Calculated properties

1. Ba2GeSi3O10 [No. 4]: r2SCAN meta-GGA G-modulus 33.3 GPa, E-modulus 83.0 GPa, Poisson ratio (ν) 0.25, D_calc 3.97 g/cc, B 53.7 GPa, universal anisotropy index A^U 0.33
2. CuInTe2 [No. 31]: r2SCAN+rVV10 G-modulus 20.1 GPa, E-modulus 53.2 GPa, Poisson ratio (ν) 0.32, D_calc 6.02 g/cc, B 49.9 GPa, universal anisotropy index A^U 0.85; vs experiment: CuInTe2 (chalcopyrite, I-42d): Young's modulus = 64 GPa (ultrasound), density = 6.1 g/cm³, bulk modulus = 45.4 GPa; CuInTe2 (I-42d): Poisson's ratio = 0.313
3. RbCO2N5 [Cc]: r2SCAN meta-GGA G-modulus 7.6 GPa, E-modulus 19.6 GPa, Poisson ratio (ν) 0.29, D_calc 2.43 g/cc, B 14.8 GPa, universal anisotropy index A^U 1.5
4. Mn5Si [No. 12]: r2SCAN meta-GGA G-modulus 81.1 GPa, E-modulus 196 GPa, Poisson ratio (ν) 0.21, D_calc 6.69 g/cc, B 113 GPa, universal anisotropy index A^U 1.2
5. TiPSe [No. 71]: r2SCAN meta-GGA G-modulus 87.5 GPa, E-modulus 211 GPa, Poisson ratio (ν) 0.20, D_calc 5.25 g/cc, B 117 GPa, universal anisotropy index A^U 0.33
6. Ti3Zn2Ga [Cmmm]: r2SCAN meta-GGA G-modulus 65.5 GPa, E-modulus 166 GPa, Poisson ratio (ν) 0.27, D_calc 6.16 g/cc, B 118 GPa, universal anisotropy index A^U 1.7
7. Sc3SiN [No. 63]: r2SCAN meta-GGA G-modulus 83.0 GPa, E-modulus 201 GPa, Poisson ratio (ν) 0.21, D_calc 3.58 g/cc, B 114 GPa, universal anisotropy index A^U 0.20
8. thomsenolite (NaCaAlF6·H2O): r2SCAN meta-GGA G-modulus 35.0 GPa, E-modulus 90.1 GPa, Poisson ratio (ν) 0.29, D_calc 3.02 g/cc, B 70.3 GPa, universal anisotropy index A^U 0.18; vs experiment: density = 2.96 g/cm³ (thomsenolite, single crystal)
9. Ba3CaIrO6 [R-3c]: r2SCAN meta-GGA G-modulus 48.7 GPa, E-modulus 126 GPa, Poisson ratio (ν) 0.30, D_calc 6.90 g/cc, B 104 GPa, universal anisotropy index A^U 0.17
10. Y2Mo3Ge4 [Pnma]: r2SCAN meta-GGA G-modulus 92.5 GPa, E-modulus 229 GPa, Poisson ratio (ν) 0.24, D_calc 7.87 g/cc, B 148 GPa, universal anisotropy index A^U 0.05
11. TaCr2B4 [No. 71]: r2SCAN meta-GGA G-modulus 216 GPa, E-modulus 499 GPa, Poisson ratio (ν) 0.16, D_calc 8.70 g/cc, B 241 GPa, universal anisotropy index A^U 0.19
12. Ca3Ag2Ga4 [No. 12]: r2SCAN meta-GGA G-modulus 34.6 GPa, E-modulus 85.6 GPa, Poisson ratio (ν) 0.24, D_calc 5.22 g/cc, B 51.3 GPa, universal anisotropy index A^U 0.39
13. NbMoB2 [No. 38]: r2SCAN meta-GGA G-modulus 202 GPa, E-modulus 494 GPa, Poisson ratio (ν) 0.22, D_calc 8.07 g/cc, B 297 GPa, universal anisotropy index A^U 0.10
14. HgCdOSe [No. 29]: r2SCAN meta-GGA G-modulus 14.1 GPa, E-modulus 39.2 GPa, Poisson ratio (ν) 0.39, D_calc 7.89 g/cc, B 59.5 GPa, universal anisotropy index A^U 0.59
15. beta′-TiCu4: r2SCAN meta-GGA G-modulus 55.9 GPa, E-modulus 150 GPa, Poisson ratio (ν) 0.34, D_calc 8.15 g/cc, B 160 GPa, universal anisotropy index A^U 2.7
16. IrSn2 [No. 225]: r2SCAN meta-GGA G-modulus 34.3 GPa, E-modulus 94.6 GPa, Poisson ratio (ν) 0.38, D_calc 11.1 g/cc, B 129 GPa, universal anisotropy index A^U 0.13